compound; symmetry; system; theory; computed bandgap energy [eV]; expt.
rock-salt cesium chloride; -; -; HSE06@PBE; 6.27; CsCl (CsCl type, Pm-3m): band gap = 8.3 eV (mostly low-temperature values)
YBi2O4Cl; P4/mmm; +2.25% uniaxial strain along [001]; GW (G₀W₀@PBE); 2.40; unstrained YBi2O4Cl (P4/mmm): band gap = 2.5 eV (powder, diffuse reflectance)
PbTi2SnO6; No. 123; -; mBJ; 1.58; -
Mg2HgSeTe2; No. 119; -; HSE03; 1.41; -